Simulation summary

When LuLaFe4 [F-43m] is calculated with PET-OMat-S (machine-learned potential), the bulk modulus is 76 GPa.
When monoclinic Al3B5N8 [Cm, monoclinic] (uniaxially strained by -1% along [100]) is calculated with PET-OMat-S (machine-learned potential), the energy relative to the unstrained cell is 1.286 meV/atom and the uniaxial stress, positive in tension is -5.207 GPa.
We ran r2SCAN on copper and found that its volume is 11.5 Å³/atom. Measurements on it find a volume of 11.60 Å³/atom (diffraction).
We ran PBE on monoclinic SnSi2O6 [C2, monoclinic] and found that its volume is 14.9 Å³/atom.
When Mg3HgO4 [Cmmm] is calculated with LDA (remark: doubtful), the hole mass (harmonic mean over directions) is 1.124 m_e.
We ran PBEsol on palladium and found that its density of states within about 0.2 eV of the Fermi level is 2.116 states/eV per atom, its mean Fermi velocity is 2.982 10⁵ m/s, its shear modulus (Hill average) is 53.82 GPa, its Young's modulus (Hill average) is 148.5 GPa, its elastic constant C11 is 246.8 GPa and its elastic constant C12 is 184.0 GPa. In experiments on Pd (Fm-3m), the shear modulus is 48 GPa (polycrystal, 298 K), the Young's modulus is 117 GPa (fcc), the C11 is 226.51 GPa (single crystal, 220 K) and the C12 is 176.1 GPa (fcc).
When anti-NiAs-type niobium nitride is calculated with revTPSS, the density of states within about 0.2 eV of the Fermi level is 0.203 states/eV per atom, the mean Fermi velocity is 4.350 10⁵ m/s and the energy relative to the rocksalt structure is -178.1 meV/atom.
When rhombohedral TiSn3S7Te [R3m, rhombohedral] (biaxially strained by +1.5% in the (0001) plane, cell otherwise fixed) is calculated with PBE, the mean distance to the nearest neighbour is 2.560 Å, the shortest distance from Te to its first shell of neighbours is 2.938 Å and the longest distance from Te to its first shell of neighbours is 2.938 Å.
When Co5Al2Cu [P3m1] is calculated with PET-OMat-S (machine-learned potential), the bulk modulus is 154 GPa.
We ran HSE06 on CuI [P4/nmm] and found that its theoretical smallest direct gap is 2.189 eV. As measured, CuI (F-43m) has a band gap of 3.1 eV (approximate value).
When trigonal Ga3NP2 [P3m1, trigonal] is calculated with PBEsol, the theoretical band gap is 0.00 eV.
We ran PBE on a nanosheet of InSbSeTe2 (keeping the BiSbSeTe2 lattice) (remark: doubtful) and found that its electron affinity is 4.52 eV.
We ran PBE on a sheet of SnGeSeTe (+1.6% uniaxial strain in its plane, at right angles to a shortest lattice vector, other dimensions held) (remark: doubtful) and found that its electron affinity is 3.25 eV.
When orthorhombic K4Ag2AsBi [Amm2, orthorhombic] ((001)-plane biaxial strain: +3%) is calculated with PBEsol, the longest distance from Ag to its first shell of neighbours is 3.370 Å and the strain normal to the (001) plane is -2.282 %.
We ran LAK on nevskite (bismuth monoselenide) (remark: doubtful: it includes the strain energy of another functional's geometry) and found that its formation energy is -0.25 eV/atom. In the lab, it shows a formation enthalpy of -46.1 kJ/mol (298.15 K).
When NaBeSb [P63/mmc] (-1.6% biaxial strain in the (0001) plane) is calculated with r2SCAN, the energy relative to the unstrained cell is 6.503 meV/atom and the mean in-plane stress, positive in tension is -2.728 GPa.
When tetragonal Au2IBr [I41md, tetragonal] is calculated with HSE06@PBE, the theoretical smallest direct gap is 2.542 eV.
We ran SCAN on orthorhombic SnGe2SiO8 [Pmmm, orthorhombic] and found that its theoretical smallest direct gap is 1.728 eV.
We ran PET-OMat-S (machine-learned potential) on rhombohedral YSc2Ga2N5 [R-3m, rhombohedral] and found that its shear modulus (Hill average) is 67.04 GPa, its Young's modulus (Hill average) is 178.9 GPa, its elastic constant C11 is 337.7 GPa, its elastic constant C12 is 124.5 GPa, its elastic constant C13 is 86.02 GPa and its elastic constant C33 is 353.0 GPa.
We ran SevenNet-0 (machine-learned potential) on ZrNbO4 [P-4m2] and found that its bulk modulus is 138 GPa.
When TiMoCo4 [F-43m] is calculated with EAM (force field) (remark: without LO-TO splitting), the highest zone-center phonon frequency is 416 cm-1.
We ran vdW-DF on ZnNi3O4 [R-3m] (+2% biaxial strain in the (0001) plane, other dimensions held) and found that its largest spin moment on one atom is 1.355 μB.
We ran PBEsol on rhombohedral PbSnCl4 [R-3m, rhombohedral] and found that its hole mass (harmonic mean over directions) is 1.593 m_e.
We ran PBEsol on ScInN2 [P4/mmm] and found that its mean electron effective mass is 0.11 m_e.
We ran HSE06@PBE on NaCsGeF6 [F-43m] (on the lattice of NaTlGeF6) and found that its theoretical band gap is 8.27 eV.
When RuNiGe4 [R-3m] (+1% biaxial strain in the (11-20) plane) is calculated with SevenNet-0 (machine-learned potential), the energy relative to the unstrained cell is 0.866 meV/atom and the mean in-plane stress, positive in tension is 0.808 GPa.
We ran HSE06@PBE on orthorhombic GeZrO4 [Pmmn, orthorhombic] and found that its theoretical smallest direct gap is 2.812 eV.
We ran PBEsol on cubic CdNi2O4 [Fd-3m, cubic] (keeping the ZnNi2O4 lattice) and found that its net magnetic moment is 0.28 μB/atom.
When orthorhombic KAlRu2O6 [Imm2, orthorhombic] ((001)-plane biaxial strain: +1%) is calculated with LDA, the volume is 10.5 Å³/atom.
We ran PBEsol on tetragonal GeSi2 [I-4m2, tetragonal] (+2% [001] uniaxial strain, lateral dimensions fixed) and found that its mean electron effective mass is 0.27 m_e.
When trigonal Hg4SSe3 [P3m1, trigonal] is calculated with PBEsol, the volume is 28.2 Å³/atom.
When hexagonal Fe2CoNi [P-6m2, hexagonal] ((11-20)-plane biaxial strain: +2%) is calculated with PBEsol, the lattice constant a is 2.480 Å, the lattice constant c is 8.276 Å, the density is 8.798 g/cm³, the mean distance to the nearest neighbour is 2.413 Å, the shortest distance from Fe to its first shell of neighbours is 2.413 Å and the longest distance from Fe to its first shell of neighbours is 2.532 Å.